DFT results

r2SCAN gives BiTaO3S (space group Cmcm) a ΔEf of -2.04 eV atom⁻¹.
r2SCAN predicts that PrMg5Pt2 (space group Immm) (remark: 4f moments left out) has a net spin moment of 0.00 μ_B/atom.
PBE gives K2PdCl6 (space group Fm-3m) a theoretical Eg of 1.19 eV.
HSE06 predicts that Cd(OH)2 (space group Pna21) has a theoretical minimum direct band gap of 3.39 eV.
r²SCAN+U predicts that KCrTi2O6 (space group P2/m) (remark: the magnetic order is undecided) has a largest local moment of 2.42 μ_B, a magnetic polarization J of 0.00 T and a FM stabilisation energy against the most favourable competing order of 0.0 meV per magnetic atom.
r2SCAN gives Mn2Cu3Ge (space group P63/mmc) a largest local moment of 4.10 μ_B, a magnetic polarization J of 0.00 T, an absolute spin polarisation at the Fermi level of 0.0 % and a FM stabilisation energy against the most favourable competing order of -108 meV per magnetic atom.
a fit to the RPA's screening (on r²SCAN's bands) gives MgIn2S4 (space group Imma) a reciprocal screening length of 1.25 Å⁻¹.
PBE gives HoIr2BeSi (space group I4mm) (remark: 4f moments left out) a net spin moment of 0.00 μ_B/atom.
r2SCAN gives Ac2AgIn (space group P4/mmm) a G-modulus of 20 GPa and an E-modulus of 52 GPa.
Experiment gives RhGa3 (Cmc21) a volume of 15.56 Å³/atom (diffraction). PBE predicts that RhGa3 (space group Cmcm) has an atomic volume of 16.1 Å^3/atom.
r2SCAN predicts that PbAl2Sb2O7 (space group R32) has a bulk modulus K of 67 GPa.
PBE+U predicts that Mn3VO4 (space group Pm-3m) has a largest local moment of 4.26 μ_B, a magnetic polarization J of 0.00 T and a FM stabilisation energy against the most favourable competing order of -101 meV per magnetic atom.